First-principles data

Task: estimate the rev-vdW-DF2 result for MoTiSTe3 [P3m1, trigonal] (-2.25% uniaxial strain along [0001]).
Answer: mean lateral strain ε_lat 0.239 %

Q: What does PBEsol give for Ga2In2SSe3 [P3m1, trigonal]?
A: The electron band mass is 0.12 m₀.

Task: estimate the PBE result for PtCuIn intermetallic [F-43m, cubic].
Answer: theoretical VBM–CBM gap 0.00 eV

Task: estimate the HSE06@PBE result for Cd2Zn6S6TeSe [Pm] (+3% biaxial strain in the (100) plane).
Answer: theoretical VBM–CBM gap 1.37 eV

Task: estimate the PBE result for the molybdenum oxide Mo3O [P-31c, trigonal] (at 3 GPa).
Answer: electronic DOS in a window of about ±0.4 eV centered on the Fermi energy 0.794 states/eV per atom

Q: What does B3LYP give for TiGeO4 [Cmmm, orthorhombic] (+2% biaxial strain in the (100) plane, other dimensions held)?
A: The theoretical Eg (direct) is 2.892 eV.

Q: What does r2SCAN give for ScVMnOs intermetallic [F-43m, cubic] (remark: doubtful)?
A: The net magnetization is 0.39 μ_B/atom.

Q: What does PBEsol give for AlIn5P4As2 [Cm, monoclinic] (+3% biaxial strain in the (001) plane)?
A: The cell volume per atom is 26.5 Å^3/atom.

Task: estimate the GW (G0W0@PBE) result for the copper gallium aluminum oxide Cu2GaAlO4 [C2/m, monoclinic].
Answer: theoretical Eg (direct) 2.721 eV

Q: What does r2SCAN give for the tin silicide SnSi11 [Cm, monoclinic] (at 8 GPa)?
A: The unit cell dimension a is 10.58 Å, the unit cell dimension b is 3.777 Å, the c is 12.64 Å, the volumetric mass density is 2.812 g/cc, the average nearest-neighbor distance is 2.293 Å and the min. Sn–1NN distance is 2.463 Å.

Q: What does LAK give for cubic SrVO3 [Pm-3m] (spins ferromagnetic) (remark: doubtful)?
A: The net magnetization is 0.20 μ_B/atom.

Task: estimate the Stillinger-Weber (force field) result for Zn3Hg3SSe5 [P3m1, trigonal] (remark: without LO-TO splitting).
Answer: maximum zone-center phonon frequency (no LO-TO splitting) 417 cm^-1

Q: What does PBEsol give for bismuth oxyselenide [I4/mmm, tetragonal] (remark: without LO-TO splitting)?
A: The maximum zone-center phonon frequency (no LO-TO splitting) is 433 cm^-1.

Task: estimate the PBEsol result for C14 ScFe2 [P63/mmc] (-2% biaxial strain in the (10-10) plane).
Answer: electronic DOS in a window of about ±0.4 eV centered on the Fermi energy 0.975 states/eV per atom, spin polarisation of the electronic states near the Fermi level 1.62 %, maximum atom-resolved spin moment 1.381 μB, strain energy Es 9.368 meV per atom and direction-averaged in-plane stress σip (positive for tension) -5.584 GPa

Task: estimate the r2SCAN result for ZrS2 [Fm-3m].
Answer: volumetric mass density 4.213 g/cc, average nearest-neighbor distance 2.709 Å, unit cell dimension a 6.256 Å and average distance from the S site to its 4 nearest neighbors 2.709 Å
When ZrS2 (hexagonal, P-3m1) is measured, the density is 3.82 g/cm³ (theoretical density).

Task: estimate the PET-MAD-S 1.6+D3(BJ) (machine-learned potential) result for α-cristobalite-like carbon dioxide.
Answer: cell volume per atom 7.4 Å^3/atom
As measured, CO2 (Pa-3) has a volume of 14.82 Å³/atom (150 K, diffraction).

Task: estimate the MACE-MPA-0+D3(BJ) (machine-learned potential) result for Te3O4 [Pmmm, orthorhombic] (at 4 GPa).
Answer: cell volume per atom 20.2 Å^3/atom

Q: What does r2SCAN+D3(BJ) give for Mo4S4SeTe3 [Pm, monoclinic] (-0.5% biaxial strain in the (001) plane)?
A: The cell volume per atom is 21.3 Å^3/atom.

Q: What does r2SCAN+D3(BJ) give for indium(I) iodide [Cmcm, orthorhombic] (-0.8% uniaxial strain along [010])?
A: The theoretical VBM–CBM gap is 1.50 eV.

Q: What does HSE06 give for Mg5ZnP2BiAs [Amm2, orthorhombic]?
A: The theoretical VBM–CBM gap is 0.56 eV.

Task: estimate the PBEsol result for cobalt aluminide [R-3m, rhombohedral] (-2% biaxial strain in the (0001) plane).
Answer: electronic DOS in a window of about ±0.2 eV centered on the Fermi energy 0.982 states/eV per atom, average band velocity magnitude at EF 3.357 10⁵ m/s, maximum atom-resolved spin moment 0.429 μB, strain energy Es 9.689 meV per atom and direction-averaged in-plane stress σip (positive for tension) -6.237 GPa

Q: What does PBE give for GaInAsSb [R3m, rhombohedral] (+1% biaxial strain in the (0001) plane)?
A: The cell volume per atom is 30.3 Å^3/atom.

Task: estimate the PET-MAD-S 1.6 (machine-learned potential) result for niobium phosphide [I4_1md, tetragonal] (+0.75% biaxial strain in the (100) plane) (remark: without LO-TO splitting).
Answer: maximum zone-center phonon frequency (no LO-TO splitting) 355 cm^-1
When unstrained NbP (non-centrosymmetric body-centred tetragonal (NbAs type), I41md) is measured, the highest zone-centre phonon is 389.2 cm⁻¹ (single crystal, 300 K, polarized micro-Raman).

Q: What does PBEsol give for MoP [P-6m2]?
A: The cell volume per atom is 14.2 Å^3/atom.
When MoP (P-6m2) is measured, the volume is 14.35 Å³/atom (diffraction).

Q: What does r2SCAN give for WMo3 intermetallic [P2/m, monoclinic] (+1.2% uniaxial strain along [001])?
A: The cell volume per atom is 15.8 Å^3/atom.

Task: estimate the PBE result for the lutetium silver fluoride LuAgF4 [R-3m, rhombohedral] (remark: doubtful).
Answer: cell volume per atom 15.0 Å^3/atom

Q: What does PBE+U give for Eu2Os3Tl10 intermetallic [P4/mbm, tetragonal]?
A: The maximum atom-resolved spin moment is 6.730 μB.

Q: What does PET-OMAD-S (machine-learned potential) give for an atomically thin sheet of tin monoxide (+0.5% biaxial strain in its plane) (remark: doubtful: it relaxed to a cell whose proportions differ from the given one's by over 8%; without LO-TO splitting)?
A: The maximum zone-center phonon frequency (no LO-TO splitting) is 564 cm^-1.

Task: estimate the PBEsol result for the zirconium tin carbide ZrSn3C4 [P-43m, cubic] (+0.5% uniaxial strain along [001]).
Answer: electron band mass 0.39 m₀

Q: What does r2SCAN give for Co4Mn2GeSb [R-3m, rhombohedral]?
A: The theoretical VBM–CBM gap is 0.00 eV.

Task: estimate the PBE result for AuAsS [Pnma].
Answer: cell volume per atom 23.7 Å^3/atom

Q: What does RPBE give for the magnesium bismuth titanium oxide MgBi2TiO6 [R3, rhombohedral] (-1.6% biaxial strain in the (0001) plane)?
A: The electron band mass is 0.92 m₀.